Calculated properties

1. ordered Si<sub>0.5</sub>Ge<sub>0.5</sub> (P6<sub>3</sub>mc), under +4.5% shear between [11-20] and [1-100]: DFT (PBE) calculated energy band gap 0.0 eV [expt.: Si0.5Ge0.5 (alloy, amorphous): optical gap = 1.45 eV (film, hydrogenated a-Si,Ge:H, about 50 at.% Ge, glow discharge, Tauc plot)]
2. Sc2In2AlN5 (R3m), -2.25% uniaxial strain along [0001]: LAK calculated energy band gap 1.7 eV
3. magnesium telluride MgTe (P6<sub>3</sub>mc): HSE06@PBE calculated energy band gap 3.1 eV [expt.: MgTe (F-43m): band gap = 3.5 eV (quoted in the Experimental column of Table 1)]
4. In<sub>3</sub>PAs<sub>2</sub> (I-4m2): r2SCAN meta-GGA calculated energy band gap 0.4 eV [expt.: In3PAs2 (alloy, F-43m): band gap = 0.7 eV (0 K, transmission edge and photoluminescence)]
5. WMo3S6Te2 (Imm2), +3% biaxial strain in the (010) plane, other dimensions held: r2SCAN+rVV10 (remark: doubtful: the gap is so narrow that the bands may be crossed or inverted) calculated energy band gap 0.1 eV
6. ZrTaCN (P4/mmm): DFT (PBEsol) calculated energy band gap 0.0 eV
7. ordered Sc<sub>0.5</sub>Ga<sub>0.25</sub>Al<sub>0.25</sub>N (Imm2): AM05 calculated energy band gap 0.7 eV
8. ordered In<sub>0.5</sub>Ga<sub>0.5</sub>As<sub>0.5</sub>Sb<sub>0.5</sub> (P3m1): HSEsol calculated energy band gap 0.0 eV
9. LuGe2 (Cmmm), -2% biaxial strain in the (100) plane: r2SCAN meta-GGA calculated energy band gap 0.0 eV [expt.: unstrained LuGe2 (ZrSi2 type, Cmcm): band gap = 0 eV (a metal, no gap)]
10. tetragonal PbTiO3 (P4mm), +1.5% biaxial strain in the (100) plane: GW (G0W0@PBE) calculated energy band gap 3.5 eV
11. InSbSeTe2, sheet, on the lattice of BiSbSeTe2: HSEsol calculated energy band gap 1.1 eV
12. SnWO5 (Pmn21), at 9 GPa: r2SCAN meta-GGA calculated energy band gap 1.0 eV
13. strontium calcium molybdenum oxide Sr<sub>2</sub>CaMoO<sub>6</sub> (Fm-3m), at a pressure of 2 GPa: HSE06@PBE calculated energy band gap 4.0 eV [expt.: Sr2CaMoO6 (P21/c) at ambient pressure: optical gap = 2.7 eV (at room temperature, from the onset of optical absorption)]
14. Ga<sub>4</sub>As<sub>3</sub>Bi (Pmm2): RPBE calculated energy band gap 0.0 eV
15. BaSrHfTiO6 (F-43m): TPSS calculated energy band gap 2.6 eV
16. HCl (I4mm), at 3 GPa: HSE06@PBE calculated energy band gap 6.0 eV
17. gallium selenide GaSe, 2D form: DFT (PBE) calculated energy band gap 1.8 eV
18. CaSrZr2O6 (P4/mmm): r2SCAN meta-GGA calculated energy band gap 3.9 eV
19. SnSi3O8 (C2/m): HSE06@PBE calculated energy band gap 5.0 eV
20. barium hafnium titanium oxide Ba<sub>3</sub>HfTi<sub>2</sub>O<sub>9</sub> (Cmmm), uniaxial strain ε = -2% along [100]: DFT (PBE) calculated energy band gap 2.0 eV
21. GeSi<sub>2</sub> (P3m1), under biaxial strain of -1.6% in the (11-20) plane: GW (G0W0@PBE) calculated energy band gap 0.7 eV
22. Zr<sub>2</sub>HF (P-4m2), at a pressure of 6 GPa: PBEsol+SOC calculated energy band gap 0.0 eV
23. ordered Ba<sub>0.5</sub>Sr<sub>0.5</sub>ZrO<sub>3</sub> (Fm-3m): HSE06@PBE calculated energy band gap 5.1 eV
24. TiGeO<sub>4</sub> (Cmmm), in the SnGeO<sub>4</sub> lattice: HSE03 calculated energy band gap 2.1 eV